First-principles data

DFT-PBEsol predicts that TlCuSe [P63/mmc] has an energy of formation of -0.20 eV per atom. As measured, TlCuSe (P4/nmm) has a formation enthalpy of -81.37 kJ/mol (298 K, EMF of cells with a Cu+ solid electrolyte).
AM05 predicts that mercury(II) molybdate [P2/c] (remark: doubtful: it includes the strain energy of another functional's geometry) has an energy of formation of -1.50 eV per atom.
DFT-HSE06 predicts that TaWCo3Cu [R3m] has an energy of formation of 0.04 eV per atom.
PET-OMAD-S (machine-learned potential) gives NbZrAl4 [F-43m] an energy of formation of -0.41 eV per atom.
MACE-MPA-0 (machine-learned potential) predicts that CrPd5P [P4/mmm] has an energy of formation of -0.28 eV per atom.
DFT-PBEsol predicts that Sr3PbCu2O6 [P-1] (P-1 chemical order, 39% hetero-pairs) has an energy of formation of -1.84 eV per atom.
optPBE-vdW gives Mn6Ga2C [Fm-3m] an energy of formation of -0.11 eV per atom.
optB86b-vdW predicts that ScTiFe2 [P4/mmm] (remark: doubtful: it includes the strain energy of another functional's geometry) has an energy of formation of -0.31 eV per atom.
DFT-PBEsol predicts that Hf3Ni3Ge2Si [P-62m] has an energy of formation of -0.80 eV per atom.
DFT (LDA) gives ordered Al0.5Ga0.5N [R-3m] an energy of formation of -1.20 eV per atom.
DFT-PBEsol predicts that RuSbP [Pmn21] has an energy of formation of -0.42 eV per atom.
DFT-r2SCAN gives YbRh3B2 [P6/mmm] (remark: doubtful: two programs disagree under PBEsol) an energy of formation of -0.83 eV per atom.
DFT-PBEsol gives Rh2Cu2Zn [R-3m] an energy of formation of 0.00 eV per atom.
r2SCAN+D3(BJ) predicts that NbZr3Se6Te2 [P3m1] has an energy of formation of -1.15 eV per atom.
r2SCAN-L gives MgLa3Fe [Pm-3m] an energy of formation of 0.02 eV per atom.
RPA@r2SCAN gives Zr3TaIn2C2 [P3m1] an energy of formation of -0.73 eV per atom.
DFT-r2SCAN predicts that RuGaO4 [P21/c] has an energy of formation of -1.48 eV per atom.
r2SCAN+D3(BJ) predicts that Al3SiCP2N [P1] (remark: doubtful: it includes the strain energy of another functional's geometry) has an energy of formation of -0.52 eV per atom.
PET-OMAD-S (machine-learned potential) predicts that AgCu3S2 [R-3m] has an energy of formation of 0.02 eV per atom.
PET-OMat-S (machine-learned potential) gives Ta2CrOs [P4/mmm] an energy of formation of -0.28 eV per atom.
DFT-r2SCAN predicts that Mn6FeAlO2 [Fm-3m] has an energy of formation of -0.55 eV per atom.
MACE-MPA-0 (machine-learned potential) gives Fe5Pt4Ni [Pmmm] an energy of formation of -0.19 eV per atom.
DFT-HSE06 gives AlNb4Mo5 [P4/mmm] (remark: doubtful: it includes the strain energy of another functional's geometry) an energy of formation of -0.11 eV per atom.
DFT-PBEsol gives PbAl2ZrO6 [R32] an energy of formation of -2.62 eV per atom.